DFT results

r2SCAN run on delafossite CuRhO2 (space group R-3m) finished: net spin moment = 0.0 Bohr magnetons per atom
r2SCAN run on Li2ZnAl2O5 (space group P21) finished: net spin moment = 0.0 Bohr magnetons per atom
rev-vdW-DF2 run on TlF (space group P-43m, No. 215) finished: net spin moment = 0.0 Bohr magnetons per atom
r2SCAN+rVV10 run on tetragonal DyOCl (remark: 4f moments left out) finished: net spin moment = 0.0 Bohr magnetons per atom [experiment: saturation moment per atom = 3.067 μB (tetragonal PbFCl-type, single crystal, in a saturating field, along a, 2 K, magnetometry)]
PBEsol run on ordered Ba0.5Ca0.5Ni2P2 (space group P4/mmm, No. 123) finished: net spin moment = 0.0 Bohr magnetons per atom
r2SCAN run on Rb2HfF6 (space group Fm-3m, No. 225) finished: net spin moment = 0.0 Bohr magnetons per atom
r2SCAN run on Cs3Pb2F7 (space group Pc, No. 7) finished: net spin moment = 0.0 Bohr magnetons per atom
PBE run on ordered SnTe0.5S0.5 (space group Pmc21, No. 26) finished: net spin moment = 0.0 Bohr magnetons per atom
r2SCAN run on LiGa2Al2 (space group I4/mmm, No. 139) finished: net spin moment = 0.0 Bohr magnetons per atom
r2SCAN+rVV10 run on Y2AsO4(N3) (space group C2, No. 5) finished: net spin moment = 0.0 Bohr magnetons per atom
r2SCAN+rVV10 run on La4P3Se (space group Pm-3m, No. 221) finished: net spin moment = 0.0 Bohr magnetons per atom
PBEsol run on CaHg2Zn3 (space group P6/mmm, No. 191) finished: net spin moment = 0.0 Bohr magnetons per atom
rev-vdW-DF2 run on InSCl (space group R3m, No. 160) finished: net spin moment = 0.0 Bohr magnetons per atom
HSE06 run on BaZn2N2 (space group I4/mcm, No. 140) finished: net spin moment = 0.0 Bohr magnetons per atom
r2SCAN+rVV10 run on NaNbS2 (space group P-6m2, No. 187) finished: net spin moment = 0.0 Bohr magnetons per atom
r2SCAN run on Ti2ReGe2 (space group P4/mbm, No. 127) finished: net spin moment = 0.0 Bohr magnetons per atom
r2SCAN+rVV10 run on BeGe2F6 (space group C2, No. 5) finished: net spin moment = 0.0 Bohr magnetons per atom
r2SCAN+D4 run on CuZnSeBr (space group Pmmn, No. 59) finished: net spin moment = 0.0 Bohr magnetons per atom
HSE06 run on K2AgBi (space group Cmcm, No. 63) finished: net spin moment = 0.0 Bohr magnetons per atom
r2SCAN run on Na2SiH6 (space group P-3m1, No. 164) finished: net spin moment = 0.0 Bohr magnetons per atom
r2SCAN run on Hf3SiO8 (space group Cm) finished: net spin moment = 0.0 Bohr magnetons per atom
r2SCAN run on Ba2NiPtN2 (space group P42/mnm, No. 136) finished: net spin moment = 0.0 Bohr magnetons per atom
r2SCAN run on BaRh2 (space group Fd-3m) finished: net spin moment = 0.2 Bohr magnetons per atom
r2SCAN run on As (space group Pm-3m) finished: net spin moment = 0.0 Bohr magnetons per atom